Simulation summary

Formula; Symmetry; experimental value; Method; Result
NaVF3; Pnma; -; r2SCAN+U+rVV10; energy of formation -3.01 eV/atom
TiSbTe₂; #164; -; r2SCAN+D4; energy of formation -0.60 eV/atom
Ba₃LaCu₃O₈; #107; -; DFT-r2SCAN; net moment 0.00 μB/atom
CaZnOS; #186; optical gap 4.5 eV (the peak of the host exciton's band, not its onset, at 10 K, by luminescence excitation spectroscopy, on a powder); DFT-HSE06; calculated band gap 3.96 eV